DFT results

We ran PET-MAD-S 1.6 (machine-learned potential) on Pt3Zn3Sn2 (space group Pmm2) (-1% biaxial strain in the (010) plane) and found that its energy relative to the unstrained cell is 1.107 meV/atom and its mean in-plane stress, positive in tension is -1.002 GPa.

When theta-Ga2Cu (in the Al2Cu lattice) is calculated with PET-OMat-S (machine-learned potential), the shear modulus (Hill average) is 24.85 GPa, the Young's modulus (Hill average) is 67.88 GPa, the elastic constant C11 is 134.5 GPa, the elastic constant C12 is 39.23 GPa, the elastic constant C13 is 75.77 GPa and the elastic constant C33 is 110.8 GPa.

We ran r2SCAN+D3(BJ) on CeOTe (space group F-43m) (remark: without LO-TO splitting) and found that its top optical phonon is 188 cm⁻¹.

When SnMoS4 (space group #187) (+3% [0001] uniaxial strain) is calculated with PET-OMat-S+D3(BJ) (machine-learned potential) (remark: without LO-TO splitting), the top optical phonon is 414 cm⁻¹.

When calcium magnesium metasilicate diopside is calculated with r2SCAN+rVV10, the energy of formation is -3.25 eV per atom. As measured, it has a formation enthalpy of -3202 kJ/mol (powder, 298.15 K, mean of solution-calorimetry and phase-equilibrium determinations).

We ran DFT-PBEsol on W3Mo5N8 (space group #12) and found that its energy of formation is -0.52 eV per atom.

When Hf3Zr3Ti2O16 (space group #5) (-0.5% isotropic strain within the (010) plane) is calculated with DFT-PBE, the longest distance from Ti to its first shell of neighbours is 1.921 Å and the strain normal to the (010) plane is 0.345 %.

When Hg2SeTe (space group P3m1) is calculated with DFT-PBEsol (remark: without LO-TO splitting), the top optical phonon is 161 cm⁻¹.

We ran DFT-PBE on InGa4P3As2 (space group #160) (+1% [0001] uniaxial strain) (remark: doubtful: the gap is so narrow that the bands may be crossed or inverted) and found that its computed smallest direct gap is 0.114 eV.

When SrCoPO2 (space group #123) is calculated with revPBE (remark: doubtful: it includes the strain energy of another functional's geometry), the energy of formation is -0.63 eV per atom.

We ran DFT-PBE on Pb2TiSnO6 (space group #25) and found that its lattice constant a is 4.034 Å, its lattice constant b is 8.003 Å, its lattice constant c is 4.277 Å, its density is 8.141 g/cm³, its mean distance to the nearest neighbour is 2.065 Å and its shortest distance from Sn to its first shell of neighbours is 2.030 Å.

When ZrSiC2 (space group #186) is calculated with PET-OMat-S (machine-learned potential), the volume is 13.6 Å³ per atom.